Computed values

[SevenNet-l3i5+D3(BJ) (machine-learned potential)] monoclinic MgZn2O3 [Cm], Cm order with 44% unlike pairs: formation energy per atom = -1.87 eV per atom
[PBE+D3(BJ)] monoclinic In2GeSiO7 [Cm], +1.5% uniaxial strain along [100]: m_e* = 0.30 mₑ
[PET-OMAD-S (machine-learned potential)] tetragonal Mg2SnSiAs4 [I-4]: atomic volume = 25.4 Å³/atom
[r²SCAN+rVV10] hexagonal ReSSe [P-6m2] (remark: doubtful: it includes the strain energy of another functional's geometry): formation energy per atom = -0.24 eV per atom
[HSE06@PBE] defect chalcopyrite CdGa2Se4, -3% biaxial strain in the (001) plane: calculated VBM–CBM gap = 2.24 eV [experiment: unstrained CdGa2Se4 (I-4): band gap 2.43 eV]
[Tersoff (force field)] Ge5Si [P3m1], +2.25% biaxial strain in the (11-20) plane: strain energy per atom = 12.09 meV per atom, mean in-plane stress (negative in compression) = 3.733 GPa
[PBEsol] hexagonal SiP2O7 [P6_3/m]: m_e* = 0.54 mₑ
[HSE06@PBE] cubic Rb8SnGeS8 [F-43m], +1.5% uniaxial strain along [001]: calculated minimum direct band gap = 3.134 eV
[LDA] orthorhombic IrCo2NiAl4 [Pmm2]: electronic DOS in a window of about ±0.2 eV centered on the Fermi energy = 0.577 states/eV per atom, largest local magnetic moment (spin contribution) = 0.001 Bohr magnetons
[PBEsol+D3] trigonal CdHgSSe [P3m1], +1.6% uniaxial strain along [0001] (remark: without LO-TO splitting): maximum zone-center phonon frequency (no LO-TO splitting) = 282 cm^-1
[PBE] cubic MnPtNi6 [Fm-3m] (remark: doubtful): degree of spin polarisation around E_F = -52.46 %
[WC] MoS2, ultrathin sheet, +1.5% uniaxial strain in its plane, at right angles to a shortest lattice vector: VBM depth below vacuum = 5.96 eV
[SevenNet-0 (machine-learned potential)] tetragonal BaSrZr2O6 [P4/mmm]: atomic volume = 15.1 Å³/atom
[SCAN] tetragonal BaAl4 [I4/mmm], at 1 GPa: atomic volume = 23.0 Å³/atom
[RPBE] CdF2, sheet: m_e* = 0.59 mₑ
[PBEsol] H4MgCdO4, ultrathin sheet, +4% biaxial strain in its plane: conduction band minimum below the vacuum level = 1.75 eV